TiZr2S6, sheet, +1.2% uniaxial strain in its plane, at right angles to a shortest lattice vector by GGA-PBEsol -> computed smallest direct gap 0.603 eV
InScO3 [R-3], (0001) biaxial strain, ε = +0.5% by DFT-LDA -> computed smallest direct gap 2.958 eV
Ta3NbO10 [Pm], -1% biaxial strain in the (001) plane by GGA-PBEsol -> computed smallest direct gap 2.546 eV
HfSnSi2O8 [Pmmm] by WC -> computed smallest direct gap 1.672 eV
In2SeS [P-6m2] by HSE06@PBE -> computed smallest direct gap 1.158 eV
hexagonal BN, +2% biaxial strain in (0001), no Poisson relaxation by r²SCAN -> computed smallest direct gap 3.969 eV [lab value: BN (hexagonal (h-BN), P63/mmc): smallest direct gap 6.45 eV (film, doped, 300 K, photocurrent excitation spectroscopy)]
RbCsO [F-43m] by r²SCAN -> computed smallest direct gap 2.448 eV
AlYO3 [R-3c] by PBE0@PBE -> computed smallest direct gap 7.817 eV